Crystal & Space group & System & Theory & Mean atomic volume [Å^3/atom] & observed \\
\hline
UAs2O6 & C2/m, No. 12 & - & HSE06+D3(BJ) & 13.6 & - \\
PbPt2Y & P63/mmc, No. 194 & - & r2SCAN & 21.1 & - \\
AgBaSb & P63/mmc, No. 194 & - & r2SCAN & 31.8 & volume = 30.99 Å³/atom (diffraction) \\
Cr8NbTaHf2 & P-4m2, No. 115 & (1,1) superlattice & MACE-MPA-0 (machine-learned potential) & 14.6 & - \\
Cr3Si-type Mo3Si & - & - & PBEsol & 14.4 & volume = 14.58 Å³/atom (diffraction) \\
Heusler SnCo2Mn & - & - & PBEsol & 12.8 & volume = 13.57 Å³/atom (diffraction) \\
CuBa2O3 & Immm, No. 71 & - & PBEsol & 16.5 & - \\
TaNbPd6 & Pmm2 & 1 + 1 superlattice & SOGGA & 14.8 & - \\
WTiSi2O8 & Pmm2, No. 25 & (2,2) superlattice & PBEsol & 9.3 & - \\
3R-NbS2 & - & - & HSE06+D3(BJ) & 18.1 & - \\
NiPtAu2Ag4 & Pm & 1 + 1 superlattice & PBEsol & 15.7 & - \\
Al4Ru6WTi & Pmmm, No. 47 & (1,1) superlattice & r2SCAN & 13.8 & - \\
MoFe3 & Cmcm & - & PBEsol & 11.9 & - \\
AuNi2La2 & Cmmm, No. 65 & - & r2SCAN & 21.4 & - \\
ZnTiHfN & P2/c, No. 13 & (2,2) superlattice & PET-OMAD-S (machine-learned potential) & 13.8 & - \\
Ga4PN2Sb & I-4, No. 82 & - & MACE-MPA-0 (machine-learned potential) & 17.6 & - \\